GeZrN2 [R-3m] | GW (G0W0 from PBEsol) | computed minimum direct band gap: 1.629 eV
ordered Sc0.5Al0.5BN2 [P-42m, No. 111] | HSE03 | computed minimum direct band gap: 3.699 eV
GeSi2N4 [Pm], +2.25% shear strain between [001] and [010] | HSE06@PBE | computed minimum direct band gap: 5.290 eV
silver monoiodide (AgI) [Cmcm, No. 63] | PBEsol | computed minimum direct band gap: 1.243 eV; vs expt.: AgI (P63mc): band gap = 2.8 eV
Y3Al2BN6 [P3m1, No. 156] | HSE06@PBE | computed minimum direct band gap: 2.961 eV
Janus SnSSe [P3m1, No. 156] | rSCAN | computed minimum direct band gap: 1.610 eV
ordered W0.75Mo0.25O3 [P4, No. 75] | r2SCAN | computed minimum direct band gap: 0.995 eV
SnO2 [P63/mmc] | PBEsol | computed minimum direct band gap: 1.593 eV; vs expt.: SnO2 (rutile, P42/mnm): band gap = 3.7 eV (0 K)